DFT results

| Crystal | Space group | System | Method | net spin moment [μB/atom] | lab value |
|---|---|---|---|---|---|
| tetragonal Cs2CrClBr5 | I4mm | ↑↓↑↓ spin stacking of (001) planes | HSEsol | 0.0 | - |
| rhombohedral NiGaF6 | R-3 | ↑↓↑↓ spin stacking of (0001) planes | GGA-PBEsol | 0.0 | - |
| cubic Ti5Ru3 | Im-3m | - | GGA-PBEsol | 0.0 | - |
| orthorhombic LiCoCl3 | Cmc21 | - | r2SCAN+D3(BJ) | 0.6 | - |
| monoclinic Co2Pt | C2/m | magnetic configuration: parallel | r2SCAN+SOC | 1.3 | - |
| orthorhombic Fe3Co | Cmmm | - | SCAN | 2.4 | Fe0.75Co0.25 (alloy, Im-3m): saturation moment per atom 2.45 μB (magnetization) |
| monoclinic Fe2Co2Al7 | C2/m | - | r²SCAN | 0.5 | - |
| trigonal Co3NiAl4 | P3m1 | - | rVV10 | 0.5 | - |